Calculated properties

Crystal  Space group  System  Functional  Remark  Result  measured
ordered In0.5Ga0.5Te  I4/mcm  [100] axis strained uniaxially by -1.5%  PBEsol  without LO-TO splitting  ω_max(Γ) 218 cm^-1  -
ordered PtSe1.5Te0.5  P3m1  [1-100] axis strained uniaxially by -1%  rVV10  without LO-TO splitting  ω_max(Γ) 202 cm^-1  -
intermetallic TaAu  Pmmn  -  HSE06  doubtful: it includes the strain energy of another functional's geometry  E_form -0.12 eV/atom  -
intermetallic Mg2Pd2Zn  Immm  -  r²SCAN  -  V/N 17.1 Å^3/atom  -
intermetallic FeRhCu4  Amm2  -  PBEsol  -  V/N 11.9 Å^3/atom  -
rubidium potassium sulfide (RbKS5)  Cm  under 1.5 GPa pressure  PBEsol  without LO-TO splitting  ω_max(Γ) 478 cm^-1  -
Cu2Ga2SeTe3  C2  -  PBEsol+D3(BJ)  doubtful: the gap is so narrow that the bands may be inverted  electron band mass 0.03 m₀  -
niobium gallium germanide (Nb10GaGe)  C2/m  -  HSE06  -  E_form -0.21 eV/atom  -
Ba4CuZn  P4/mmm  -  r²SCAN  -  lowest optical-branch frequency at the BZ center (negative for an imaginary mode) 20.21 cm^-1  -
indium aluminum phosphide (InAl2P3)  I-4m2  under biaxial strain of +2% in the (001) plane  PBEsol on HSE06 bands + spin-orbit coupling  -  one-third of the trace of the electron mobility tensor at 300 K 354.0 cm2/V·s; electron mobility μ_n (avg. in strained plane, T = 300 K) 458.6 cm2/V·s; electron mobility μ_e normal to the strain plane at 300 K 144.9 cm2/V·s; p-type carrier mobility at 300 K (orientational average) 91.58 cm2/V·s; μ_h (strain-plane average, 300 K) 91.28 cm2/V·s; μ_p normal to the strained plane at 300 K 92.17 cm2/V·s  -
rubidium silver calcium hydride (RbAgCaH4)  I4mm  -  OFR2  -  electron band mass 1.13 m₀  -
intermetallic CaPt3Cu2  P6/mmm  -  r²SCAN  -  V/N 16.9 Å^3/atom  -
barium yttrium silver selenide (BaYAgSe3)  Cmcm  -  PET-OMAD-S (machine-learned potential)  -  V/N 26.0 Å^3/atom  volume 26.36 Å³/atom (diffraction)
nickel gold telluride (NiAuTe)  P4/nmm  -  MACE-MPA-0 (machine-learned potential)  -  compression modulus 73 GPa  -
magnesium tin oxide (MgSn2O3)  Pmm2  -  HSE06  -  theoretical min. direct gap 1.318 eV  -
cadmium zinc indium oxide (CdZn2In2O6)  R3m  under biaxial strain of +3% in the (11-20) plane  HSE06  -  lowest optical-branch frequency at the BZ center (negative for an imaginary mode) 46.71 cm^-1  -
CHf4N  Cmmm  -  LDA (VWN)  -  N(E) within ~0.2 eV of E_F 0.513 states/eV per atom  -
Mo3Ag  Immm  -  MACE-MPA-0 (machine-learned potential)  -  G_VRH 57.03 GPa; polycrystalline Young's modulus (Hill) 154.8 GPa; VRH Poisson's ratio 0.357; longitudinal sound speed in the polycrystalline material 5.044 km s⁻¹; transverse sound velocity v_t of the polycrystalline aggregate 2.375 km s⁻¹; Θ_D (elastic) 314.2 K  -
intermetallic MgTiIrRh  F-43m  -  BEEF-vdW  -  lowest optical-branch frequency at the BZ center (negative for an imaginary mode) 172.6 cm^-1  -
intermetallic CuIn  P-1  in the AuIn lattice  PBEsol  -  bulk resistivity at room temperature 17.7 μΩ cm  -
GeHf2O8Si  C222  -  RS-DDH  -  theoretical min. direct gap 6.172 eV  -
lanthanum oxide (La4O)  Pm-3m  under biaxial strain of -2.4% in the (110) plane  r²SCAN  -  theoretical band gap E_g 0.00 eV  -
intermetallic Nb2Ni3Pt  C2  -  PBEsol  -  density 11.47 g/cm^3; average nearest-neighbor distance 2.620 angstrom; lattice constant a 4.600 angstrom; lattice parameter b 8.031 angstrom; lattice constant c 4.589 angstrom; lattice angle β of the conventional cell 107.9 degrees  -
cesium potassium zinc phosphide (Cs2K2ZnP2)  R-3m  -  HSE06  -  lattice constant a 6.056 angstrom; lattice constant c 25.94 angstrom; density 2.850 g/cm^3; average nearest-neighbor distance 2.888 angstrom; average P nearest-neighbor distance 2.217 angstrom  -